Task: estimate the HSE result for Os2B3 (P63/mmc).
Answer: atomic volume 9.4 Å3/atom

Task: estimate the GGA-PBEsol result for In2YLaS6 (Pmn21).
Answer: atomic volume 22.1 Å3/atom

Task: estimate the GGA-PBEsol result for V3TiC4 (Pm-3m).
Answer: atomic volume 9.0 Å3/atom

Q: What does GGA-PBEsol give for HfAuGa (F-43m)?
A: The atomic volume is 19.8 Å3/atom.

Task: estimate the r²SCAN result for AuPt2La (C2/m).
Answer: atomic volume 19.6 Å3/atom

Q: What does OFR2 give for Al2NbTi (P4/mmm)?
A: The atomic volume is 16.1 Å3/atom.

Task: estimate the r²SCAN result for PbAgSeF (P4/nmm).
Answer: atomic volume 20.3 Å3/atom

Task: estimate the PET-OMat-S (machine-learned potential) result for AlGa2BAs4 (P3m1).
Answer: atomic volume 21.2 Å3/atom

Q: What does HSEsol+SOC give for BaAsF (Cmcm) (ε_biax = +1% in the (001) plane)?
A: The atomic volume is 23.8 Å3/atom.

Task: estimate the GGA-PBEsol result for Li2Zn3 (P-3m1).
Answer: atomic volume 15.3 Å3/atom

Task: estimate the GGA-PBEsol result for In2B2AsP3 (P3m1).
Answer: atomic volume 17.2 Å3/atom

Q: What does HSE give for V10CrMo (C2/m) (remark: doubtful: it relaxed to a cell whose proportions differ from the given one's by over 8%)?
A: The atomic volume is 13.1 Å3/atom.

Q: What does BEEF-vdW give for TlBi2O4F (C2/m)?
A: The atomic volume is 15.5 Å3/atom.

Task: estimate the r²SCAN result for V2WC2 (R-3m).
Answer: atomic volume 10.7 Å3/atom

Task: estimate the GGA-PBEsol result for Al2RuZr (F-43m).
Answer: atomic volume 15.7 Å3/atom

Task: estimate the r²SCAN result for InLiCs2Cl6 (P-3m1).
Answer: atomic volume 29.1 Å3/atom
When InLiCs2Cl6 (R-3m) is measured, the volume is 28.02 Å³/atom (diffraction).